First-principles data

optB88-vdW gives hexagonal B₂NSb in P6̄m2, No. 187 a volume per atom of 15.9 A^3/atom.
AM05 predicts that tetragonal ZnPdAu₃Co₃ in P4mm, No. 99 (remark: doubtful: it includes the strain energy of another functional's geometry) has an enthalpy of formation of 0.12 eV/atom.
PBEsol gives cubic manganese disulphide in Fd3̄m, No. 227 (spins alternating (001) planes) a net magnetic moment μ of 0.00 μ_B/atom.
PBEsol gives tetragonal Hf₂CaBaO₆ in P4/mmm, No. 123 a theoretical density of 7.552 g/cm³, an average nearest-neighbor distance of 2.209 Å, a unit-cell edge length a of 4.108 Å, a c-axis lattice parameter of 8.213 Å and an average distance from the Hf site to its 6 nearest neighbors of 2.054 Å.
LDA gives magnetite (triiron tetraoxide) (+2% uniaxial strain along [001]) a theoretical bandgap energy of 0.00 eV.
CHGNet 0.3.0 (machine-learned potential) predicts that beta-erbium pyrosilicate has a bulk modulus of 136 GPa.
PET-MAD-S 1.6+D3(BJ) (machine-learned potential) gives tetragonal AlGaScN₃ in I4mm, No. 107 an enthalpy of formation of -1.31 eV/atom.
GFN1-xTB (tight binding) gives elemental rhodium a bulk modulus of 194 GPa. Experiment gives it a bulk modulus of 266.5 GPa (300 K).
PBEsol predicts that tetragonal TiRu₂HfO₈ in P4mm, No. 99 has a theoretical density of 8.131 g/cm³, an average nearest-neighbor distance of 2.087 Å, a unit-cell edge length a of 3.427 Å, a c-axis lattice parameter of 9.675 Å and an average distance from the Ru site to its 4 nearest neighbors of 2.082 Å.
PBEsol predicts that tetragonal SnZrSr₂O₆ in I4/m, No. 87 (+1% biaxial strain in the (110) plane) has a c-axis lattice parameter of 8.326 Å, a theoretical density of 5.862 g/cm³, an average nearest-neighbor distance of 2.174 Å, a smallest first-neighbour distance of strontium of 2.618 Å, a largest Sr–ligand distance in the first coordination shell of 2.862 Å and a lattice strain perpendicular to the (110) planes of -0.616 %.
GFN1-xTB (tight binding) gives orthorhombic Pb₂SeTe in Pmc2₁, No. 26 (+1.5% biaxial strain in the (100) plane) a volume per atom of 29.7 A^3/atom.
PBEsol predicts that trigonal Bi₃Ga₂In in P3m1, No. 156 has a volume per atom of 33.8 A^3/atom.
SevenNet-0 (machine-learned potential) predicts that cubic perovskite barium zirconium oxide (at 3 GPa) has a volume per atom of 15.1 A^3/atom. Experiment gives BaZrO3 (Pm-3m) at ambient pressure a volume of 14.73 Å³/atom (diffraction).
RPBE predicts that orthorhombic Rh₃Li in Imm2, No. 44 has a density of states N(E) averaged over approximately EF ± 0.2 eV of 0.905 states/eV per atom and a mean Fermi speed of 4.036 10⁵ m/s.
r²SCAN predicts that HfZrSiGe in Pm (+1% biaxial strain in the (001) plane) has a density of states N(E) averaged over approximately EF ± 0.2 eV of 0.290 states/eV per atom, a strain energy of 2.634 meV per atom and an average in-plane stress (tensile positive) of 2.448 GPa.
vdW-DF-C09 gives trigonal MoIn₂O₆ in P3̄1m, No. 162 a volume per atom of 12.0 A^3/atom.
MACE-MPA-0 (machine-learned potential) gives tetragonal HfZrSr₂O₆ in P4mm, No. 99 (remark: without LO-TO splitting) a top zone-centre optical mode of 779 cm^-1.
LAK predicts that tetragonal VLi₂Se₂ in P4̄m2, No. 115 (spins ferromagnetic) has a net magnetic moment μ of 0.60 μ_B/atom.
r²SCAN gives tetragonal Ga₄InP₅ in I4̄m2, No. 119 a hole effective mass mh* harmonically averaged over directions of 0.235 m₀.
PBEsol gives Sn3C2Ge in Imm2 an enthalpy of formation of 0.66 eV/atom.
PET-OMAD-S (machine-learned potential) predicts that rhombohedral PbCdSSe in R3m, No. 160 (+0.5% biaxial strain in the (11-20) plane) has a volume per atom of 24.0 A^3/atom.
PBE gives orthorhombic lithium metatitanate in Immm, No. 71 a volume per atom of 8.8 A^3/atom. Experimentally, Li2TiO3 (C2/c) has a volume of 8.86 Å³/atom (diffraction).
PET-OMat-S (machine-learned potential) gives cubic Sc₃BePS₄ in P4̄3m, No. 215 (remark: without LO-TO splitting) a top zone-centre optical mode of 636 cm^-1.
PBE gives orthorhombic scandium orthotantalate in Pbcn, No. 60 an enthalpy of formation of -3.12 eV/atom.
PBE gives hexagonal ferrous telluride in P6₃/mmc, No. 194 a theoretical density of 8.205 g/cm³, an average nearest-neighbor distance of 2.612 Å, a unit-cell edge length a of 4.115 Å, a c-axis lattice parameter of 5.064 Å and an average distance from the Te site to its 6 nearest neighbors of 2.692 Å. Experiment gives it a = 3.8, c = 5.651 Å (NiAs type, 298 K). Experiment gives FeTe (tetragonal, P4/nmm) a density of 6.8 g/cm³ (298 K).
LDA gives orthorhombic VSn₃S₈ in Pmm2, No. 25 (remark: doubtful: it includes the strain energy of another functional's geometry) an enthalpy of formation of -0.38 eV/atom.
PET-OMAD-S (machine-learned potential) predicts that tetragonal Y₂Sc₃N₅ in I4/mmm, No. 139 has an enthalpy of formation of -1.94 eV/atom.
PBEsol predicts that rhombohedral FeCdSeTe in R3m, No. 160 (remark: not the ground state) has a volume per atom of 26.8 A^3/atom.
r²SCAN predicts that fcc cobalt metal (-2.4% biaxial strain in the (001) plane) has a density of states N(E) averaged over approximately EF ± 0.2 eV of 0.672 states/eV per atom, a mean Fermi speed of 5.257 10⁵ m/s, a spin polarization near the Fermi level of -63.07 %, a highest spin moment of any atom of 1.879 Bohr magnetons, a strain energy of 11.80 meV per atom and an average in-plane stress (tensile positive) of -7.108 GPa. When Co (cubic close-packed (fcc), nanocrystalline, Fm-3m) is measured, the ordered moment is 1.8 μB (film, 21.6 nm, for Co, 300 K, SQUID magnetometry).
SevenNet-0+D3(BJ) (machine-learned potential) predicts that CdZn3O4 in Cm (P1 order with 46% unlike pairs) has an isotropic aggregate VS of 2.267 km s⁻¹ and an elastic-constant Debye temperature TD of 323.2 K.
PBE gives trigonal InGa₂N₃ in P3̄m1, No. 164 a theoretical density of 7.560 g/cm³, an average nearest-neighbor distance of 2.187 Å, a unit-cell edge length a of 3.126 Å, a c-axis lattice parameter of 7.692 Å and an average distance from the Ga site to its 6 nearest neighbors of 2.169 Å.
PBEsol predicts that monoclinic GaAlIn₂O₆ in Cm, No. 8 has a smallest first-neighbour distance of oxygen of 1.767 Å and a largest O–ligand distance in the first coordination shell of 1.871 Å.